Q: What does PET-MAD-S 1.6 (machine-learned potential) give for InGaSe2 (I222)?
A: The lowest optical phonon at the zone centre (negative if imaginary) is -48.70 cm⁻¹.

Task: estimate the CHGNet 0.3.0 (machine-learned potential) result for BaCoCO2 (#123).
Answer: lowest optical phonon at the zone centre (negative if imaginary) -501.4 cm⁻¹

Task: estimate the GGA-PBE result for HfZrO4 (#115) (+3.6% biaxial strain in the (001) plane).
Answer: lowest optical phonon at the zone centre (negative if imaginary) -87.29 cm⁻¹

Task: estimate the PET-OMat-S (machine-learned potential) result for Sc4Ga3N7 (#8).
Answer: lowest optical phonon at the zone centre (negative if imaginary) -64.84 cm⁻¹

Task: estimate the MACE-MPA-0 (machine-learned potential) result for BaPbHf2O6 (Amm2).
Answer: lowest optical phonon at the zone centre (negative if imaginary) -28.18 cm⁻¹

Task: estimate the GFN1-xTB (tight binding) result for InN (-2.25% biaxial strain in the (0001) plane).
Answer: lowest optical phonon at the zone centre (negative if imaginary) 67.98 cm⁻¹

Task: estimate the LDA result for a 2D slab of MoS2 (+4.5% biaxial strain in its plane).
Answer: lowest optical phonon at the zone centre (negative if imaginary) 274.7 cm⁻¹

Q: What does LDA give for AgCuI2 (P3m1)?
A: The lowest optical phonon at the zone centre (negative if imaginary) is 23.59 cm⁻¹.

Task: estimate the SevenNet-l3i5 (machine-learned potential) result for SrPbHf2O6 (#121).
Answer: lowest optical phonon at the zone centre (negative if imaginary) -78.16 cm⁻¹

Q: What does MACE-MPA-0 (machine-learned potential) give for HfNbO4 (P21)?
A: The lowest optical phonon at the zone centre (negative if imaginary) is 103.1 cm⁻¹.

Task: estimate the GGA-PBEsol result for WC-type VN (+3% uniaxial strain along [1-100]).
Answer: lowest optical phonon at the zone centre (negative if imaginary) 562.3 cm⁻¹

Task: estimate the GGA-PBE result for Li2MgHg (#225).
Answer: lowest optical phonon at the zone centre (negative if imaginary) 117.9 cm⁻¹

Q: What does GGA-PBE give for ScCuOTe (#25)?
A: The lowest optical phonon at the zone centre (negative if imaginary) is 46.94 cm⁻¹.

Q: What does r²SCAN give for ScAlN2 (#156)?
A: The lowest optical phonon at the zone centre (negative if imaginary) is 115.4 cm⁻¹, the mean electronic relative permittivity is 5.332, the long-wavelength refractive index (mean over directions) is 2.309 and the birefringence (extraordinary less ordinary index) is -0.016.

Q: What does MACE-MPA-0 (machine-learned potential) give for Ga2Al2NSb3 (#6)?
A: The lowest optical phonon at the zone centre (negative if imaginary) is -85.27 cm⁻¹.

Task: estimate the GGA-PBEsol result for Pb2SeTe (#166) (at 1 GPa).
Answer: lowest optical phonon at the zone centre (negative if imaginary) 54.90 cm⁻¹

Task: estimate the GFN1-xTB (tight binding) result for NbW2MoSe8 (#25).
Answer: lowest optical phonon at the zone centre (negative if imaginary) 18.55 cm⁻¹

Q: What does PET-OMAD-S (machine-learned potential) give for SnGe (#186) (+2.4% biaxial strain in the (11-20) plane)?
A: The lowest optical phonon at the zone centre (negative if imaginary) is 36.28 cm⁻¹.

Q: What does GGA-PBE give for hcp Sn (at 1.5 GPa)?
A: The lowest optical phonon at the zone centre (negative if imaginary) is 34.24 cm⁻¹.

Q: What does GGA-PBE give for CaZnPI (#160)?
A: The lowest optical phonon at the zone centre (negative if imaginary) is 66.32 cm⁻¹.

Task: estimate the GGA-PBE result for γ-Ge3N4 (#227).
Answer: lowest optical phonon at the zone centre (negative if imaginary) 144.3 cm⁻¹, mean electronic relative permittivity 7.079, long-wavelength refractive index (mean over directions) 2.661 and birefringence (extraordinary less ordinary index) 0.000
When it is measured, the refractive index is 2.4 (Brillouin scattering combined with laser ultrasonics).

Q: What does PET-MAD-S 1.6 (machine-learned potential) give for SnGe3Se4 (#12)?
A: The lowest optical phonon at the zone centre (negative if imaginary) is -85.78 cm⁻¹.

Q: What does PET-OMat-S (machine-learned potential) give for HfTaNbZrO8 (#35)?
A: The lowest optical phonon at the zone centre (negative if imaginary) is 72.83 cm⁻¹.

Q: What does SevenNet-l3i5 (machine-learned potential) give for Pb2HfTiO6 (#25)?
A: The lowest optical phonon at the zone centre (negative if imaginary) is -70.58 cm⁻¹.